Computed values

- N₂PbZr in P3m1, trigonal, at p = 6 GPa: GW (G0W0@PBE) computed band gap E_g 0.93 eV
- Sb4SeTe5 in Cm: HSEsol computed band gap E_g 0.50 eV
- O₂PbSnTe in I4mm, tetragonal: PBEsol computed band gap E_g 0.00 eV
- hexagonal Na₃Sb, (0001) biaxial strain, ε = +1.6%: HSE06@PBE computed band gap E_g 0.97 eV; vs measured: Na3Sb (hexagonal, Na3As type, P63/mmc): band gap = 1.1 eV (n-type)
- NbO₅Ta in Pmc2₁, orthorhombic, (010) biaxial strain, ε = -1.2%: PBEsol computed band gap E_g 2.74 eV
- 1T-PtSe₂, +2.4% uniaxial strain parallel to [11̄00]: vdW-DF-cx computed band gap E_g 0.00 eV; vs measured: PtSe2 (1T, P-3m1): band gap = 0.62 eV (film, bilayer, scanning tunneling spectroscopy)
- fluorite CdF₂ in Fm3̄m, cubic, at p = 4 GPa: rSCAN computed band gap E_g 3.71 eV; vs measured: CdF2 (Fm-3m) at ambient pressure: band gap = 7.8 eV (an indirect gap, at an unstated temperature)
- SiSn in F-43m: rSCAN computed band gap E_g 0.77 eV